| Crystal | Space group | Case | Theory | Remark | Result | expt. |
|---|---|---|---|---|---|---|
| vanadium ditelluride | R3m | - | LDA | - | magnetic moment 0.3 μB per atom | - |
| orthorhombic palladium monosilicide | - | under uniaxial strain of -3.6% in the [001] direction, other dimensions fixed | HSE06 | without LO-TO splitting | highest phonon wavenumber at q = 0 (without LO–TO splitting) 408 cm^-1 | - |
| Ba₄TlIn₃Sb₄ | Cm | - | LDA | doubtful: it includes the strain energy of another functional's geometry | alloy formation enthalpy from the P63mc parent compounds BaTlSb and BaInSb 1.095 meV/atom | - |
| Al₂NP | R3m | - | HSE06 | - | CBM effective mass 0.22 m_0 | - |
| Pd₃FeZn₂ | P4/mmm | - | HSEsol | doubtful: the run may have ended in a false, metastable or unconverged electronic or spin state; without LO-TO splitting | highest phonon wavenumber at q = 0 (without LO–TO splitting) 233 cm^-1 | - |
| cadmium oxide | Cmc2₁ | - | HSE06 | - | computed band gap 1.1 eV | CdO (Fm-3m): band gap 0.8 eV |
| NbWMo₄ | Cmm2 | - | SevenNet-l3i5 (machine-learned potential) | without LO-TO splitting | highest phonon wavenumber at q = 0 (without LO–TO splitting) 226 cm^-1 | - |
| TlCoCl3 | P63/mmc | - | GGA-PBEsol | - | a-axis lattice constant 6.775 Å; lattice constant c 5.692 Å; mass per unit volume 5.426 g/cm^3; avg. NN distance rNN 2.578 Å; d_min(Co–first shell) 2.375 Å; longest Co–X distance (X = first-shell neighbor) 2.375 Å | a = 6.907, c = 5.981 Å (X-ray powder photographs) |
| zinc silicate-III | - | (010) biaxial strain, ε = +1% | GGA-PBEsol | - | volume per atom 13 Å^3/atom | unstrained Zn2SiO4 (R-3): volume 12.46 Å³/atom (diffraction) |
| indium antimonide-IV | Cmcm | +2.4% strain applied along the [100] axis | HSE12s | - | mean density of states in a window of roughly ±0.4 eV centred on EF 0.329 states/eV per atom; strain-induced change in total energy 5.463 meV/atom; uniaxial stress (tension positive) 2.472 GPa | - |
| niobium monocarbide | P6̄m2 | - | PET-OMat-S (machine-learned potential) | - | lowest ω_opt(Γ) (< 0 if imaginary) 398.4 cm^-1 | - |
| LuInSe₂ | Cm | - | r²SCAN | - | formation energy from the elements -1.4 eV atom⁻¹ | - |
| CsRbZnS | F4̄3m | - | HSE06 | - | computed band gap 2.5 eV | - |
| Mg₃HfZr₂N₆ | C2/m | - | r²SCAN+D3(BJ)-ATM | doubtful: it includes the strain energy of another functional's geometry | formation energy from the elements -1.7 eV atom⁻¹ | - |
| CdBe₂S₂Se | Imm2 | +1.6% strain applied along the [100] axis | PET-OMAD-S (machine-learned potential) | - | volume per atom 18 Å^3/atom | - |
| Ni₄Zn₃Al | I4/mmm | pressure: 7.5 GPa | HSE06 | without LO-TO splitting | highest phonon wavenumber at q = 0 (without LO–TO splitting) 349 cm^-1 | - |
| InGaPSb | P2₁/m | - | PET-OMat-S (machine-learned potential) | - | formation energy from the elements 0.0 eV atom⁻¹ | - |
| BeZnSe2 | Pmn21 | - | GGA-PBEsol | - | volume per atom 20 Å^3/atom | - |
| Ti3RuZn2 | P4/mmm | - | MACE-MPA-0 (machine-learned potential) | - | volume per atom 15 Å^3/atom | - |
| AgGaGeSe4 | I-4 | - | r²SCAN+D3(BJ)-ATM | - | formation energy from the elements -0.4 eV atom⁻¹ | - |
| cubic perovskite barium zirconate | - | - | r²SCAN+D3(BJ)-ATM | - | volume per atom 15 Å^3/atom | volume 14.73 Å³/atom (diffraction) |
| RuNi2Cu | P-6m2 | - | GGA-PBEsol | - | volume per atom 12 Å^3/atom | - |
| L10 MnPd | P4/mmm | - | LDA | - | mean density of states in a window of roughly ±0.4 eV centred on EF 0.518 states/eV per atom; largest local magnetic moment (spin contribution) 3.600 Bohr magnetons | MnPd (CuAuI type, P4/mmm): ordered moment 4.4 μB (for Mn, 298 K, neutron diffraction) |
| Ra₄BiP₃H₄ | R3m | - | GGA-PBEsol | - | Debye temperature ΘD from the average sound velocity 172.6 K | - |